Computed values

PBE0@PBE predicts that CdSnO3 in R32 has a calculated band-gap energy of 2.72 eV. In experiments on CdSnO3 (Pnma), the band gap is 3.0 eV (powder). vdW-DF2 gives orthorhombic NiRuGeSi in Pmn2₁ (remark: doubtful: it includes the strain energy of another functional's geometry) a formation energy per atom of -0.02 eV/atom. TPSS predicts that tetragonal Pt₂Sb in P4/nmm (remark: doubtful: it includes the strain energy of another functional's geometry) has a formation energy per atom of -0.19 eV/atom. PET-OMAD-S (machine-learned potential) predicts that monoclinic CaBa₂B₂O₆ in C2/m (ε_biax = -3% in the (001) plane) has a strain energy Es of 15.88 meV atom⁻¹ and a mean in-plane stress (negative in compression) of -6.351 GPa. DFT-PBE predicts that B2 IrAl in Pm-3m (at 6 GPa) (remark: doubtful) has a DOS within ~0.2 eV of EF of 0.265 states/eV per atom and an average electron speed at the Fermi level of 4.584 10⁵ m/s. PET-OMat-S (machine-learned potential) predicts that Al4AsSb3 in Cm (+0.75% biaxial strain in the (010) plane) has a mean atomic volume of 28.7 Å³ per atom. DFT-r2SCAN gives trigonal magnesium arsenide a formation energy per atom of -0.77 eV/atom. Experimentally, Mg3As2 (phase not stated) has a formation enthalpy of -440 kJ/mol (298 K, Knudsen effusion mass spectrometry). DFT-PBEsol gives orthorhombic SiO₂ (silica) in Pna2₁ (under uniaxial strain of +1.2% in the [001] direction) a strain energy Es of 0.273 meV atom⁻¹ and a tension-positive uniaxial stress of 0.710 GPa. DFT-PBE predicts that monoclinic W₃Nb₃C₅ in Cm (ε_biax = -1.6% in the (001) plane) has a DOS within ~0.4 eV of EF of 0.439 states/eV per atom, a strain energy Es of 8.889 meV atom⁻¹ and a mean in-plane stress (negative in compression) of -7.093 GPa. DFT-PBEsol predicts that monoclinic Ni₂GeSi in P2₁ (ε_biax = +2.4% in the (001) plane) has a calculated band-gap energy of 0.00 eV. PBE+U predicts that orthorhombic Zn₁₀RhEu₃ in Pmmm has a formation energy per atom of -0.22 eV/atom. DFT-HSE06 predicts that tetragonal NiSnPF in P4/mmm (at p = 8 GPa) (remark: doubtful: the cells may be in different spin or electronic states, so their differences needn't come from the stated change) has a magnetization M of 0.25 μB/atom. DFT-PBE predicts that Ba2ZrHfO6 in Fm-3m has a mean atomic volume of 14.9 Å³ per atom. revPBE predicts that hexagonal diamond silicon has a Voigt–Reuss–Hill shear modulus of 61.31 GPa, an E_Hill of 148.7 GPa, a second-order elastic constant C11 of 175.6 GPa, a second-order elastic constant C12 of 47.35 GPa and a second-order elastic constant C13 of 32.06 GPa. Experiment gives Si (Fd-3m) a Young's modulus of 160 GPa (300 K, nominal value). Experiment gives Si (phase not stated) a shear modulus of 66.5 GPa (isotropic average). PET-OMat-S (machine-learned potential) predicts that tetragonal Na₂AgN in P4/mmm has a Voigt–Reuss–Hill shear modulus of 15.25 GPa, an E_Hill of 39.41 GPa, a second-order elastic constant C11 of 58.00 GPa, a second-order elastic constant C12 of 3.83 GPa, a second-order elastic constant C13 of 10.72 GPa and a second-order elastic constant C33 of 146.4 GPa. DFT-PBEsol predicts that monoclinic PdPtGeSi in P2₁ has a DOS within ~0.2 eV of EF of 0.268 states/eV per atom. DFT-PBEsol gives monoclinic MoW₃Nb₄ in Pm (ε_biax = -1.5% in the (001) plane) a calculated band-gap energy of 0.00 eV. revPBE predicts that trigonal Tl₂MgC₂ in P3̄m1 has a mean atomic volume of 18.4 Å³ per atom. PBE+D3(BJ) gives CaSnF4 in P4/nmm a D_calc of 4.285 g/cm^3, a mean distance to the closest neighbouring atom of 2.238 Å, a length of lattice vector a of 4.283 Å, a unit-cell edge length c of 9.919 Å and a Sn-site bond length averaged over the 5 nearest neighbours of 2.224 Å. HSE06@PBE gives monoclinic Hg₂CdTe₃ in C2 (under uniaxial strain of +1.5% in the [100] direction) a calculated min. direct gap of 0.966 eV. revTPSS predicts that cubic In₃GaN₄ in P4̄3m has a calculated band-gap energy of 0.00 eV. DFT-PBE gives SrCaTi2O6 in Cmcm (+2% biaxial strain in the (001) plane, other dimensions held) (remark: doubtful) an average electron effective mass of 0.73 m_e. DFT (LDA) gives Ag3BO3 in R32 (+1.2% uniaxial strain along [0001]) a mean atomic volume of 12.5 Å³ per atom. In the lab, unstrained Ag3BO3 (R32) shows a volume of 13.59 Å³/atom (diffraction). vdW-DF-C09 predicts that rhombohedral GeSb₂Se₄ in R3̄m has a relative energy E_rel (reference: I4̄m2 structure) of 94.05 meV atom⁻¹. GW (G0W0@PBE) predicts that Sr2ZrTiO6 in Fm-3m has a calculated min. direct gap of 3.876 eV. DFT-PBEsol gives orthorhombic TaScLi₂ in Pmm2 a DOS within ~0.2 eV of EF of 0.770 states/eV per atom and an average electron speed at the Fermi level of 3.163 10⁵ m/s. AM05 predicts that monoclinic NaNiO₂ (sodium nickel oxide) in P2₁/c (ε_biax = +1% in the (001) plane) has a magnetization M of 0.25 μB/atom. DFT-PBE gives Mg2ZrSiO6 in R3 a formation energy per atom of -2.83 eV/atom. DFT-r2SCAN predicts that rhombohedral Fe₃Y in R3̄m has a mean atomic volume of 15.7 Å³ per atom. DFT (LDA) gives cubic CaFCl in F4̄3m a calculated min. direct gap of 6.043 eV. PET-OMAD-S (machine-learned potential) gives monoclinic Ga₄ScYN₆ in Cm a mean atomic volume of 12.7 Å³ per atom. DFT-PBEsol gives hexagonal TaScSbP in P6̄m2 (under uniaxial strain of +2.4% in the [11̄00] direction) a length of lattice vector a of 3.721 Å, a unit-cell edge length c of 13.15 Å, a D_calc of 8.111 g/cm^3, a mean distance to the closest neighbouring atom of 2.596 Å, a minimum first-shell distance around Ta of 2.479 Å and a longest Ta bond length in the first coordination shell of 2.496 Å.